Simulation summary

According to r2SCAN, tetragonal MgIn2Po4 in I-4, No. 82 has a lattice parameter along the a axis of 6.484 Å and a lattice constant c of 12.93 Å. At the HSE06 level, cubic TiRu2Si in Fm-3m, No. 225 shows a calculated energy band gap of 0.73 eV. In experiments on it, the band gap is 0.24 eV (polycrystal). According to HSE06, tetragonal LiGaO2 in I-42d, No. 122 has a heat of formation of -2.10 eV per atom. At the r2SCAN level, the (010) surface of monoclinic Cs2Tl3Cl5 in C2/m, No. 12 (6.8-Å-thick slab) shows an EA of 1.60 eV. According to HSE06, a neutral S vacancy (site 8 of 8) in trigonal ordered Mg0.125Hg0.25Zn0.625S in P3m1, No. 156 (pure-element reservoirs, 48-atom supercell) (remark: doubtful: it includes the strain energy of another functional's geometry) has an E_f of 3.87 eV. At the HSE06 level, In7GaAl2P6As4 in C2 shows a calculated energy band gap of 1.49 eV. According to r2SCAN, the (101) surface of tetragonal BaMg3La2 in P4/mmm, No. 123 (11.4-Å-thick slab) has an average nearest-neighbour interatomic distance of 3.397 Å, a film thickness measured between the outermost atomic centers of 10.00 Å and a minimum nearest-neighbour distance of 3.194 Å. At the HSE06 level, an In-on-Zn substitution (site 1 of 2) in orthorhombic BeZn3O4 in Pmn2_1, No. 31 (sublattice concentration 1/12) shows a calculated largest Eg near the Fermi energy of 2.852 eV and a calculated gap between the highest occupied and lowest unoccupied levels of 0.000 eV.